Calculated properties

Compound	Space group	Case	Functional	Remark	Calculated largest spacing between adjacent energy levels near the Fermi level [eV]	Calculated HOMO-LUMO energy gap ΔE_HL [eV]	observed
In3Ga4As7	Cm	neutral Ga-on-In antisite (site 2 of 3), 42-atom cell	HSE06	-	0.260	0.260	-
trigonal WMoS3Se	P3m1, No. 156	neutral tungsten-on-molybdenum antisite (WMo), periodic cell with 24 atoms	GFN1-xTB (tight binding)	doubtful: it relaxed to a cell whose proportions differ from the given one's by over 8%	0.839	0.839	-
trigonal BeCdHgSe3	P3m1, No. 156	gallium at the mercury position (GaHg), 1/4 substitution	LDA	-	0.217	0.000	-
monoclinic Zn2InAl3O8	Cm, No. 8	-	r²SCANh	-	3.560	3.560	-
monoclinic LiAg2Br3	P2/m, No. 10	nickel at the silver position (NiAg) (site 2 of 3), 1/8 substitution	HSE03	doubtful: the step to a band edge, which was taken from another method's bands, may not hold here	0.758	0.758	-
monoclinic Sc2GaAlO6	Cm, No. 8	magnesium at the scandium position (MgSc) (4-fold site), with 12.5% magnesium	PBE	-	2.757	0.037	-
W2MoS4Se2	Cm	neutral S vacancy (site 1 of 4), 27-atom cell	HSE06@PBE	-	0.970	0.970	-
monoclinic CdZnP2S6	C2, No. 5	-	PBE0@PBE	-	3.780	3.780	-
tetragonal Li2BaSrF6	P4/mmm, No. 123	-	HSE06@PBE	-	9.002	9.002	-
cubic MgZn3O4	Pm-3m, No. 221	neutral oxygen-site vacancy (VO) (next to 2 Mg and 4 Zn), periodic cell with 32 atoms	HSE06@PBE	-	2.187	2.187	MgZn3O4 (alloy, P63mc): band gap 3.83 eV (film, optical absorption)
RbLuO2	R-3m	-	mBJ	-	4.991	4.991	-
zinc-blende SiGe	-	-	PBE	doubtful: the k-points may have missed a band edge, or a crossing of bands	0.668	0.668	Si0.5Ge0.5 (alloy, amorphous): optical gap 1.43 eV (film, hydrogenated a-Si,Ge:H, about 50 at.% Ge, magnetron sputtered, Tauc plot)